Computed values

Calculations on CrN₂ (P6₃/mmc, hexagonal) with PBE yield a ΔHf of -0.3 eV/atom.
Calculations on LuCoC (P42/mmc) with r2SCAN yield a max. atomic moment of 1.26 μ_B and a modulus of the electron spin polarization P(EF) of 0.0 %.
Calculations on RuSe₂ (Pa-3, cubic) with PBE yield an incompressibility of 140 GPa.
Calculations on K₃Co₂F₇ (I4/mmm, tetragonal) with a test of r²SCAN+U's magnetic order (no splitting calculated) yield a HSE06 mean altermagnetic band splitting of 0.000 eV.
Calculations on K₂CoPd₂S₄ (Fmmm, orthorhombic) with r2SCAN yield a calculated density of 3.86 g/cm³, an energy above the convex hull of competing phases of 21 meV/atom and an E_coh of 3.76 eV/atom.
Calculations on cubic perovskite CsMgH₃ with an optimally tuned hybrid (PBE-based) yield a tuned percentage of short-range HF exchange of 37.7 % and a spread of the Wannier function used for tuning of 2.97 Å².
With r²SCAN+rVV10, we obtain for Cs₃NaPb₈O₁₈ (R-3m, rhombohedral) a ΔHf of -1.2 eV/atom.
Calculations on NiCoSe₄ (P2₁/c, monoclinic) (double counting: fixed, kelvin: 600) with PBEsol+DMFT at 600 K with a fixed double counting, paramagnetic yield a DMFT bandgap Eg in the PM phase of 0.0 eV, a ratio of the DMFT effective mass to the band mass of 1.9, a linear specific-heat coefficient γ (DMFT, per f.u.) of 22.5 mJ/(mol K²), a largest long-lived local moment of the paramagnet along a single axis from dynamical mean-field theory of 0.6 μ_B and a maximum instantaneous local moment along a single axis (DMFT) of 1.49 μ_B.
With PBEsol, we obtain for B2 TaRu (Pm-3m, cubic) an average volume per atom of 15 Å³ per atom. As measured, it has a volume of 16.19 Å³/atom (diffraction).
Calculations on Rb₃Ag₂O₄ (Cmcm, orthorhombic) with r2SCAN yield an average volume per atom of 21 Å³ per atom.
Calculations on Cs₂Mg₂I₅Br (I4/mmm, tetragonal) with rev-vdW-DF2 yield a magnetic moment per atom of 0.0 Bohr magnetons per atom.
Calculations on GdAgSb₂ (P4/nmm, tetragonal) with r2SCAN yield a modulus of rigidity (G) of 35 GPa and a Young's modulus of elasticity of 90 GPa.
With r²SCAN+U, we obtain for Co₃Al₃Cr₂O₁₂ (P2₁, monoclinic) (remark: the magnetic order is undecided) a magnetic moment per atom of 0.0 Bohr magnetons per atom.
With PBE, we obtain for EuMgIn₃ (I-4m2, tetragonal) an incompressibility of 38 GPa.
With r²SCAN+D4, we obtain for TaN₂H (Pnma, orthorhombic) an average volume per atom of 9 Å³ per atom.
With r2SCAN, we obtain for Mn4Ni3Cu3Be2 (P-6m2) an average volume per atom of 12 Å³ per atom.